DFT results

With vdW-DF2, we obtain for rock-salt barium selenide (No. 225) a volume per atom of 39.1 Å³/atom. As measured, it has a volume of 35.94 Å³/atom (diffraction).

With MS2, we obtain for hexagonal lanthanum(III) oxide a volume per atom of 16.1 Å³/atom. When La2O3 (Ia-3) is measured, the volume is 18.62 Å³/atom (diffraction).

With AM05, we obtain for hexagonal praseodymium sesquioxide a volume per atom of 15.6 Å³/atom. Experiment gives Pr2O3 (P321) a volume of 15.40 Å³/atom (diffraction).

Calculations on rhombohedral Sb (R-3m) with LAK (remark: it relaxed far from the starting structure) yield a volume per atom of 37.5 Å³/atom. Experimentally, it has a volume of 30.20 Å³/atom (diffraction).